First-principles data

1. ordered In0.2Al0.8As0.2Sb0.8 (Imm2): evGW0@PBEsol calculated band gap 1.6 eV
2. Ga3Al2N4P (R3m), at a pressure of 9 GPa: r2SCAN meta-GGA volume 12 Å³/atom
3. Hf2Ti2SnS10 (C2/m), +0.8% biaxial strain in the (100) plane: rev-vdW-DF2 mean electron mass 0.68 m_e
4. LiS (Fm-3m): BEEF-vdW volume 16 Å³/atom
5. Sr3Mg2Ag2As4 (P-3m1): r²SCAN+rVV10 energy of formation -1.0 eV/atom
6. C6H16Cu2N2O12 (P-1), at a pressure of 1 GPa: MACE-MPA-0+D3(BJ) (machine-learned potential) volume 9 Å³/atom; vs measured: C6H16Cu2N2O12 (P-1) at ambient pressure: volume 9.22 Å³/atom (293 K, diffraction)
7. TaMn4Al3 (P4/mmm): r2SCAN meta-GGA (remark: doubtful: the run may have ended in a false, metastable or unconverged electronic or spin state) volume 13 Å³/atom
8. Hf3Pt (Pm-3n): r2SCAN meta-GGA volume 19 Å³/atom